formula & symmetry & case & experimental value & method & remark & result \\
\hline
Ba2BiTaO6 & R-3 & - & Ba2BiTaO6 (R-3): band gap 3.2 eV (film, 40 nm, optical absorption) & HSE06@PBE & - & theoretical lowest direct bandgap 3.693 eV \\
MoTa$_{2}$N$_{3}$ & No. 187 & - & - & PBEsol & - & bulk resistivity × MFP, basal plane 10.78 10⁻¹⁶ Ω m²; product of resistivity and electron mean free path along the c direction 16.29 10⁻¹⁶ Ω m²; ν$_{VRH}$ 0.262; polycrystalline longitudinal sound velocity 6.929 km/s; S-wave velocity of the polycrystalline material 3.935 km/s; θ$_{D}$ from the mean sound velocity 596.6 K \\
AlB2-type TiB$_{2}$ & - & - & resistivity 7 μΩ cm, resistivity 6.5 μΩ cm (single crystal, along c, 293 K) & PBEsol & doubtful & phonon-limited in-plane resistivity ρ$_{ab}$ at 300 K 5.998 micro-ohm cm; c-axis electron-phonon resistivity at 300 K 7.564 micro-ohm cm \\
RhCuAl4 & I422 & - & - & optB88-vdW & doubtful & electronic DOS in a window of about ±0.2 eV centered on the Fermi energy 0.396 states/eV per atom \\
MoSiAs & P4/nmm & - & - & r2SCAN & - & crystallographic density D$_{x}$ 7.169 g cm⁻³; average nearest-neighbor distance ⟨d$_{NN}$⟩ 2.561 Å; cell length a 3.461 Å; unit-cell edge length c 7.694 Å; average distance from the Mo site to its 9 nearest neighbors 2.643 Å \\
hcp Y & No. 194 & (11-20) plane strained biaxially by +1.5%, remaining dimensions unchanged & unstrained Y (α, P63/mmc): band gap 0 eV (a metal, no gap) & r2SCAN & - & theoretical energy band gap 0.00 eV \\
D022 Al$_{3}$Ti & No. 139 & (001) plane strained biaxially by +1.5%, remaining dimensions unchanged & - & LDA & - & electronic DOS in a window of about ±0.2 eV centered on the Fermi energy 0.461 states/eV per atom; Fermi velocity averaged over the Fermi surface 4.372 10⁵ m/s; elastic strain energy 6.294 meV per atom; average in-plane stress (tensile positive) 4.252 GPa \\
AuCs & No. 221 & (110) in-plane biaxial strain of -2.4% & - & WC & - & harmonic average of the effective mass of holes over crystal directions 0.095 m₀ \\
fluorite CaF$_{2}$ & - & - & bulk modulus 81 GPa (fluorite) & PBEsol & - & compression modulus 87 GPa \\
delafossite CuLaO$_{2}$ & No. 166 & pressure: 16 GPa & CuLaO2 (R-3m) at ambient pressure: volume 18.10 Å³/atom (diffraction) & r2SCAN & - & V/N 16.1 Å³ per atom \\
Pd & No. 225 & (001) in-plane biaxial strain of -2% & unstrained Pd (Fm-3m): resistivity 10.8 μΩ cm (293 K); unstrained Pd (fcc, Fm-3m): resistivity 10.8 μΩ cm (273 K) & r2SCAN & - & phonon-limited in-plane resistivity ρ$_{ab}$ at 300 K 9.825 micro-ohm cm; c-axis electron-phonon resistivity at 300 K 9.489 micro-ohm cm; electron-phonon coupling constant λ 0.421; electronic mean free path at T = 300 K 7.223 nm \\
Al$_{2}$CuPt & No. 123 & - & - & PBEsol & - & formation energy from the elements -0.61 eV atom⁻¹ \\
Hf$_{2}$Nb$_{2}$C$_{3}$ & No. 139 & - & - & optB88-vdW & - & electronic DOS in a window of about ±0.2 eV centered on the Fermi energy 0.644 states/eV per atom \\
Al$_{2}$PN & No. 115 & - & - & LDA & - & polycrystalline longitudinal sound velocity 8.625 km/s; S-wave velocity of the polycrystalline material 4.634 km/s; θ$_{D}$ from the mean sound velocity 631.8 K \\
rock-salt HfN & Fm-3m & +3% biaxial strain in the (001) plane & unstrained HfN (Fm-3m): volume 11.53 Å³/atom (diffraction) & SevenNet-0 (machine-learned potential) & - & V/N 12.1 Å³ per atom \\
AlB$_{3}$N$_{4}$ & No. 215 & +2.25% [110]/[001] shear strain & - & HSE06 & - & theoretical lowest direct bandgap 4.826 eV \\